Computed values

WZ aluminium arsenide (keeping the GaAs lattice) was studied in r2SCAN, where its bulk modulus equals 79 GPa. In experiments on unstrained AlAs (zincblende, F-43m), the bulk modulus is 74 GPa.
Ga2AlN2Sb (space group P3m1) was studied in PET-MAD-S 1.6 (machine-learned potential) (remark: doubtful: the cell is unstable against strain in DFT), where its bulk modulus equals 80 GPa.
indium gallium arsenide (In2GaAs3) (space group P3m1) was studied in PBEsol, where its bulk modulus equals 59 GPa.
Within MACE-MPA-0 (machine-learned potential), Fe3CoB4 (space group Imm2) is found to have a bulk modulus of 253 GPa.
Within MACE-MPA-0 (machine-learned potential), rock-salt rubidium hydride (space group Fm-3m) is found to have a bulk modulus of 17 GPa. Measurements on it find a bulk modulus of 10 GPa (powder, high-pressure X-ray diffraction).
Within SevenNet-l3i5+D3(BJ) (machine-learned potential), Al4Se3S (space group P3m1) is found to have a bulk modulus of 31 GPa.
Within SevenNet-l3i5 (machine-learned potential), barium aluminum tantalate (Ba2AlTaO6) (space group Fm-3m) is found to have a bulk modulus of 164 GPa.
SnSSe (space group P3m1) (keeping the GeSSe lattice) was studied in PBE+D3(BJ), where its bulk modulus equals 73 GPa.
BiSb3S6 (space group R3m) was studied in PET-OMAD-S+D3(BJ) (machine-learned potential), where its bulk modulus equals 47 GPa.
Within MACE-MPA-0 (machine-learned potential), yttrium chromium cobalt oxide (Y2CrCoO6) (space group P-6m2) is found to have a bulk modulus of 152 GPa.
Within PBEsol+D3(BJ), Hg4SeS3 (space group P-43m) is found to have a bulk modulus of 63 GPa.
Within MACE-MPA-0 (machine-learned potential), SnGeSi2O8 (space group C2) is found to have a bulk modulus of 18 GPa.
face-centered cubic elemental ruthenium was studied in PBE, where its bulk modulus equals 306 GPa. As measured, Ru (P63/mmc) has a bulk modulus of 321 GPa.
Within LDA, bismuth antimonide (Bi3Sb) (space group Pm) is found to have a bulk modulus of 41 GPa.
Within MEAM (force field), MnFe2Co (space group P3m1) is found to have a bulk modulus of 176 GPa.
Mg2SnSiN4 (space group I-4) was studied in PBEsol, where its bulk modulus equals 152 GPa.
Within GFN1-xTB (tight binding), Ga5AlN6 (space group R3) is found to have a bulk modulus of 98 GPa.
Mn3TlTe3 (space group P63/m) was studied in SevenNet-l3i5 (machine-learned potential), where its bulk modulus equals 30 GPa.
2H-tungsten(IV) selenide (space group P63/mmc) was studied in rVV10, where its bulk modulus equals 51 GPa. As measured, it has a bulk modulus of 72 GPa.
rock-salt hafnium monoboride was studied in PET-OMat-S (machine-learned potential), where its bulk modulus equals 141 GPa.
cubic perovskite PbMoO3 (space group Pm-3m) was studied in PBEsol, where its bulk modulus equals 208 GPa.
Within PET-OMat-S (machine-learned potential), niobium rhenium cobalt phosphide (NbReCo2P2) (space group Pmn21) is found to have a bulk modulus of 241 GPa.
Within PET-OMat-S (machine-learned potential), magnesium osmium oxide (MgOsO3) (space group R-3) is found to have a bulk modulus of 175 GPa.
KRbAu2O4 (space group Amm2) was studied in MACE-MPA-0+D3(BJ) (machine-learned potential) (remark: doubtful: it relaxed to a cell whose proportions differ from the given one's by over 8%), where its bulk modulus equals 33 GPa.
GaAlB2N4 (space group P3m1) was studied in PBEsol, where its bulk modulus equals 249 GPa.
yttrium aluminum nitride (YAlN2) (space group P3m1) was studied in PET-OMat-S (machine-learned potential), where its bulk modulus equals 131 GPa.
BaSnO2S (space group P4/mmm) was studied in MACE-MPA-0 (machine-learned potential), where its bulk modulus equals 72 GPa.
3R-indium(II) selenide was studied in optB88-vdW, where its bulk modulus equals 26 GPa. In the lab, it shows a bulk modulus of 24 GPa (3-layer polytype, single crystal, single-crystal X-ray diffraction under pressure).
lead titanium zirconium oxide (Pb2TiZrO6) (space group Fm-3m) was studied in PBE, where its bulk modulus equals 165 GPa. Experimentally, PbZr0.5Ti0.5O3 (alloy) has a bulk modulus of 76 GPa (ceramic, sample possibly porous).
Sr2HfZrO6 (space group Pmm2) was studied in MACE-MPA-0 (machine-learned potential), where its bulk modulus equals 142 GPa.
Within SevenNet-l3i5 (machine-learned potential), SrCoOSe (space group Cmcm) is found to have a bulk modulus of 44 GPa.
w-indium mononitride was studied in PBE, where its bulk modulus equals 120 GPa. In the lab, InN (P63mc) shows a bulk modulus of 125 GPa (wurtzite, X-ray diffraction).